B2 CoGa [Pm-3m] by DFT (PBEsol) (remark: without LO-TO splitting) => highest zone-center phonon frequency 244 cm⁻¹
2H-SiC [P63mc], -1.5% biaxial strain in the (10-10) plane by PET-OMat-S+D3(BJ) (machine-learned potential) (remark: without LO-TO splitting) => highest zone-center phonon frequency 865 cm⁻¹ [experiment: unstrained SiC (3-layer polytype, F-43m): highest zone-centre phonon 795 cm⁻¹ (Raman)]
CoCuAl2 [Fm-3m] by DFT (PBEsol) (remark: without LO-TO splitting) => highest zone-center phonon frequency 331 cm⁻¹
L12 TiPd3, using the TiZn3 cell parameters by PET-OMat-S (machine-learned potential) (remark: without LO-TO splitting) => highest zone-center phonon frequency 206 cm⁻¹
full-Heusler ScPd2Sn by DFT (PBEsol) (remark: without LO-TO splitting) => highest zone-center phonon frequency 211 cm⁻¹
AgCuIn [F-43m] by PET-OMat-S (machine-learned potential) (remark: without LO-TO splitting) => highest zone-center phonon frequency 166 cm⁻¹
AgSn3 [I4/mmm] by PET-OMat-S (machine-learned potential) (remark: without LO-TO splitting) => highest zone-center phonon frequency 111 cm⁻¹
rock-salt HfN, +0.8% [110] uniaxial strain by PET-OMat-S (machine-learned potential) (remark: without LO-TO splitting) => highest zone-center phonon frequency 476 cm⁻¹
normal spinel MgAl2O4, -1% [001] uniaxial strain by DFT (PBEsol) (remark: without LO-TO splitting) => highest zone-center phonon frequency 748 cm⁻¹ [experiment: unstrained MgAl2O4 (cubic spinel, Fd-3m): highest zone-centre phonon 782 cm⁻¹ (single crystal, Raman spectroscopy)]
B1 TiC, under biaxial strain of +0.8% in the (110) plane by DFT (r2SCAN) (remark: without LO-TO splitting) => highest zone-center phonon frequency 509 cm⁻¹
cubic ZrAl3 by PET-OMAD-S (machine-learned potential) (remark: without LO-TO splitting) => highest zone-center phonon frequency 313 cm⁻¹
B32 NaIn, under biaxial strain of -1.2% in the (001) plane by DFT (r2SCAN) (remark: without LO-TO splitting) => highest zone-center phonon frequency 179 cm⁻¹
Pb2SnSSe2 [I4mm] by PET-OMat-S (machine-learned potential) (remark: without LO-TO splitting) => highest zone-center phonon frequency 170 cm⁻¹
Na2O [Fm-3m], -1% [001] uniaxial strain by DFT (PBEsol) (remark: without LO-TO splitting) => highest zone-center phonon frequency 286 cm⁻¹
Ta2NbN3 [P-6m2] by PET-MAD-S 1.6 (machine-learned potential) (remark: without LO-TO splitting) => highest zone-center phonon frequency 727 cm⁻¹
HfVNb2N4 [P-6m2] by PET-MAD-S 1.6 (machine-learned potential) (remark: without LO-TO splitting) => highest zone-center phonon frequency 679 cm⁻¹
rock-salt PbTe [Fm-3m], +1.5% (001) biaxial strain, out-of-plane dimension fixed by DFT (PBEsol) (remark: without LO-TO splitting) => highest zone-center phonon frequency 45 cm⁻¹ [experiment: unstrained PbTe (Fm-3m): highest zone-centre phonon 31.69 cm⁻¹ (300 K, zone-centre TO phonon)]
alpha-Ti [P63/mmc], -3.6% biaxial strain in the (0001) plane by DFT-LDA (remark: without LO-TO splitting) => highest zone-center phonon frequency 235 cm⁻¹
fluorite-type SnO2 by DFT (PBEsol) (remark: without LO-TO splitting) => highest zone-center phonon frequency 517 cm⁻¹ [experiment: SnO2 (rutile, P42/mnm): highest zone-centre phonon 779.2 cm⁻¹ (powder, Raman)]
antiperovskite Sc3BIn [Pm-3m] by PET-OMAD-S (machine-learned potential) (remark: without LO-TO splitting) => highest zone-center phonon frequency 436 cm⁻¹
Pd2AuSbSn [P3m1] by DFT (PBEsol) (remark: without LO-TO splitting) => highest zone-center phonon frequency 195 cm⁻¹
L21 ScPd2Al by DFT-LDA (remark: without LO-TO splitting) => highest zone-center phonon frequency 277 cm⁻¹
rock-salt LiI by DFT (PBE) (remark: without LO-TO splitting) => highest zone-center phonon frequency 118 cm⁻¹ [experiment: LiI (Fm-3m): highest zone-centre phonon 144 cm⁻¹ (film, far-infrared transmission)]
clausthalite (PbSe), under biaxial strain of +2.25% in the (001) plane by DFT (PBEsol) (remark: without LO-TO splitting) => highest zone-center phonon frequency 55 cm⁻¹ [experiment: unstrained PbSe (NaCl type, Fm-3m): zone-centre TO phonon 44 cm⁻¹ (77 K)]